| crystal | space group | case | method | atomic volume [Å3/atom] | expt. |
|---|---|---|---|---|---|
| intermetallic AuCu | No. 187 | - | PET-OMAD-S (machine-learned potential) | 15 | AuCu (P4/mmm): volume = 14.39 Å³/atom (diffraction) |
| niobium tungsten selenide NbW3Se8 | No. 25 | under uniaxial strain of -1% in the [100] direction | GFN1-xTB (tight binding) | 18 | - |
| tantalum niobium nitride TaNb2N3 | No. 38 | - | MACE-MPA-0 (machine-learned potential) | 11 | - |
| H-phase AlTi2N | - | (10-10)-plane biaxial strain: +0.5% | SevenNet-0 (machine-learned potential) | 13 | - |
| Ga3BAs4 | P-43m | - | DFT (PBE) | 21 | - |
| intermetallic RhNi4 | No. 166 | - | DFT (PBEsol) | 11 | - |
| ordered Sn0.2Ge0.8S | No. 160 | - | DFT (PBEsol) | 20 | - |
| nickel germanide Ni2Ge | No. 194 | (0001)-plane biaxial strain: -2% | BLYP | 12 | - |
| tin magnesium selenide Sn2MgSe3 | No. 129 | - | rev-vdW-DF2 | 28 | - |
| manganese iron arsenide MnFeAs | No. 189 | - | DFT (PBE) | 13 | volume = 13.38 Å³/atom (diffraction) |
| ordered Pd2Ge0.75Si0.25 | No. 25 | external pressure of 16 GPa | MACE-MPA-0 (machine-learned potential) | 14 | - |
| B2 ZnAu | No. 221 | (001)-plane biaxial strain: +2% | AM05 | 15 | unstrained ZnAu (Pm-3m): volume = 16.23 Å³/atom (diffraction) |
| intermetallic CoPd3 | No. 123 | external pressure of 4 GPa | DFT (PBEsol) | 14 | - |
| mercury indium telluride HgIn2Te4 | No. 40 | - | PET-OMat-S (machine-learned potential) | 38 | HgIn2Te4 (I-4): volume = 33.81 Å³/atom (diffraction) |
| ordered Ge0.875Si0.125 | No. 12 | (001)-plane biaxial strain: +1% | DFT-LDA | 22 | - |
| ordered Si0.5Ge0.5 | No. 186 | - | PET-OMat-S (machine-learned potential) | 22 | - |
| ordered Ba0.5Sr0.5HfO3 | No. 225 | - | DFT (PBE) | 15 | - |
| ordered Hf0.5Ti0.5GeSi | No. 22 | (001)-plane biaxial strain: -2.4% | DFT (r2SCAN) | 15 | - |
| ordered Hf0.8Zr0.2N | No. 71 | (001)-plane biaxial strain: +0.5% | DFT (PBEsol) | 11 | - |
| ordered Sn0.125Si0.375Ge0.5 | No. 160 | (10-10)-plane biaxial strain: -1.2% | DFT-LDA | 22 | - |
| barium lanthanum tantalum oxide Ba2LaTaO6 | No. 148 | - | PET-OMAD-S (machine-learned potential) | 16 | - |
| TlCl | Fm-3m | +1.5% uniaxial strain along [001] | DFT (PBE) | 35 | unstrained TlCl (Pm-3m): volume = 29.68 Å³/atom (diffraction) |
| tantalum vanadium fluoride TaVF | No. 8 | (001)-plane biaxial strain: +1% | DFT (PBEsol) | 14 | - |
| PbLaScO4 | I4mm | - | SevenNet-0 (machine-learned potential) | 15 | - |